Computed values

HgSiN2 (space group P3m1)
functional: r2SCAN
remark: doubtful
density of electronic states g(E) within roughly 0.2 eV on either side of the Fermi level: 0.060 states/eV per atom

orthorhombic hafnium zirconium niobium oxide Hf2ZrNbO8 (space group #25), -1.5% equibiaxial strain in (001)
functional: PBE
theoretical energy gap: 0.00 eV

rhombohedral Sb2Se2Te (space group #166), +2% equibiaxial strain in (0001)
functional: PET-MAD-S 1.6+D3(BJ) (machine-learned potential)
atomic volume: 29.2 A^3/atom
expt.: unstrained Sb2Se2Te (R3m): volume = 28.79 Å³/atom (diffraction)

trigonal hafnium tantalum niobium nitride HfTa3Nb2N6 (space group #156)
functional: PBEsol
density of electronic states g(E) within roughly 0.4 eV on either side of the Fermi level: 0.387 states/eV per atom

orthorhombic GeSi4C4Sn (space group #44), -1% equibiaxial strain in (001)
functional: GFN1-xTB (tight binding)
atomic volume: 13.1 A^3/atom

orthorhombic titanium hafnium tungsten silicide Ti3Hf2W3Si8 (space group #25)
functional: PBEsol
remark: doubtful: it includes the strain energy of another functional's geometry
formation energy per atom: -0.36 eV atom⁻¹

HfNbO4 (space group R-3m)
functional: PBEsol
remark: doubtful: it includes the strain energy of another functional's geometry
formation energy per atom: -2.95 eV atom⁻¹

B20 OsSi
functional: LDA
remark: without LO-TO splitting
ω_max(Γ): 482 cm⁻¹

trigonal YGe2SbTe5 (space group #156), P3m1-ordered, unlike-pair fraction 20%
functional: PBEsol
theoretical energy gap: 0.48 eV

SbGa3AlP5 (space group R3m)
functional: GFN1-xTB (tight binding)
atomic volume: 23.1 A^3/atom

ZrTiN2 (space group P-3m1)
functional: PBEsol
mass per unit volume: 6.348 g/cc
mean NN distance: 2.188 Å
lattice parameter a: 3.050 Å
lattice parameter c: 5.426 Å
average nearest-neighbor distance at the 6-coordinate Ti site: 2.152 Å

Pb2HfTiO6 (space group Amm2)
functional: PBE
lowest ω_opt(Γ) (< 0 if imaginary): -35.97 cm⁻¹
average electronic part of the relative permittivity: 6.320
orientationally averaged refractive index in the long-wavelength limit: 2.514

hexagonal lanthanum chromium germanide LaCrGe3 (space group #194)
functional: r²SCAN+rVV10
remark: doubtful
atomic volume: 19.3 A^3/atom
expt.: volume = 19.20 Å³/atom (295 K, diffraction)

trigonal Ga4SeS3 (space group #156), +1% equibiaxial strain in (0001)
functional: HSE06@PBE
theoretical minimum direct band gap: 1.978 eV

β-tridymite SiO2, uniaxially strained by -1% along [1-100]
functional: PBEsol
energy difference ΔE with respect to the unstrained lattice: 0.784 meV per atom
uniaxial stress σ (positive in tension): -1.477 GPa

CaMg2Sb2 (space group P-3m1), +2.4% uniaxial strain along [1-100], other dimensions held
functional: GLLB-SC
theoretical minimum direct band gap: 2.294 eV